Computed values

Li2BaS2 in P-3m1 by r2SCAN meta-GGA → mean atomic volume 22.7 A^3/atom
BaSr2Cu6Al3 in C2/m by GGA-PBEsol → mean atomic volume 21.1 A^3/atom
BaSrIn2N2 in Imma by SG4 → mean atomic volume 21.7 A^3/atom
IrNi2Ge4 in R-3m by MACE-MPA-0 (machine-learned potential) → mean atomic volume 15.5 A^3/atom
BiInO3 in Pna21 by PET-OMat-S (machine-learned potential) → mean atomic volume 14.6 A^3/atom [experiment: volume = 13.99 Å³/atom (diffraction)]
Nb5W3 in P4/mmm by DFT-LDA → mean atomic volume 16.6 A^3/atom
Au2CrO2 in P-3m1 by HSE06 hybrid DFT → mean atomic volume 13.1 A^3/atom
B2 ruthenium monoaluminide, -4.5% uniaxial strain along [111] by HSE06 hybrid DFT → mean atomic volume 12.8 A^3/atom [experiment: unstrained RuAl (Pm-3m): volume = 13.39 Å³/atom (diffraction)]
HfAuLi2 in F-43m by HSE06 hybrid DFT → mean atomic volume 16.7 A^3/atom
LaPdP in I4_1md by BEEF-vdW → mean atomic volume 21.6 A^3/atom
lead thiosilicate in Ama2 by HSE06 hybrid DFT → mean atomic volume 25.2 A^3/atom [experiment: Pb2SiS4 (P21/c): volume = 24.43 Å³/atom (diffraction)]
Mg2BC2 in I4/mmm by rev-vdW-DF2 → mean atomic volume 11.5 A^3/atom
ZrIn2Ga in I4/mmm by r2SCAN meta-GGA → mean atomic volume 20.6 A^3/atom
Ca3Cd2P4 in C2/m by GGA-PBEsol → mean atomic volume 21.5 A^3/atom
Ir5Ni in P4/mmm by vdW-DF → mean atomic volume 14.4 A^3/atom
MgZrRuCu in P4mm by GGA-PBEsol → mean atomic volume 16.2 A^3/atom